First-principles data

formula; space group; system; experiment; functional; remark; result
SrZnPF; P4/nmm, #129; -; volume = 18.31 Å³/atom (diffraction); PBE; -; mean atomic volume 18.6 A^3/atom
Sr2CaF6; P-3m1, #164; neutral H at an interstitial site, supercell of 36 atoms; -; PW91; -; "total spin magnetic moment of the cell 1 μB; highest spin magnetic moment among all atomic sites 0.609 μB"
Cd2HgS3; P3m1; -; -; PBEsol0; -; calculated energy gap 1.77 eV
PtCuAl4; R-3m, #166; neutral native Cu interstitial, supercell of 24 atoms; -; SCAN; -; mean density of states in a window of roughly ±0.4 eV centred on EF 0.308 states/eV per atom
NbWS4; -; Ta-on-Nb substitution in a sheet, 1 out of 6; -; PBEsol; -; mean density of states in a window of roughly ±0.4 eV centred on EF 0.429 states/eV per atom
Hf3ZrGa2; Fmm2, #42; -; -; PBEsol; -; formation energy from the elements -0.46 eV/atom
Bi4S3Te3; -; As-on-S substitution (3-fold site) in a sheet, 1 out of 6; -; LAK; doubtful: the moment doesn't fit the electron count, so bands are partly filled on this k-mesh; "total spin magnetic moment of the cell 0.778 μB; highest spin magnetic moment among all atomic sites 0.082 μB"
Ti4C3; C2/m, #12; neutral native C interstitial, +3% biaxial (10-10) strain, 28-atom supercell, Ti-rich conditions; -; PBEsol; -; energy of formation 0.35 eV
AlInO3; R3c, #161; -; -; LDA; -; me* 0.31 m_0
Ge2SiC; P3m1, #156; neutral Ge-site vacancy (next to 1 C), supercell of 32 atoms; -; PBE; -; mean density of states in a window of roughly ±0.4 eV centred on EF 0.148 states/eV per atom
H2NiO2; P-3m1; sheet, 3 layers; -; r²SCAN+rVV10; -; electron affinity (EA) 0.90 eV
(010) VTaO4 surface; Cmmm, #65; 10.1 Å thick; -; PBE; -; magnetization M 0.33 μB/atom
Ga6Al12P3Si2As13; P3, #143; long dopant–dopant distance; -; LDA; -; shortest Si–Si distance 7.557 angstrom
(010) Hg4S2SeTe surface; Cm, #8; 8.6 Å thick; -; LDA; doubtful: it includes the strain energy of another functional's geometry; surface energy σ 0.35 J/m²
InBr3 (indium tribromide); C2/m, #12; -; volume = 30.33 Å³/atom (diffraction); PET-MAD-S 1.6+D3(BJ) (machine-learned potential); -; mean atomic volume 31.1 A^3/atom
NiCu2; C2/m, #12; -; -; PBEsol; -; mean density of states in a window of roughly ±0.2 eV centred on EF 0.598 states/eV per atom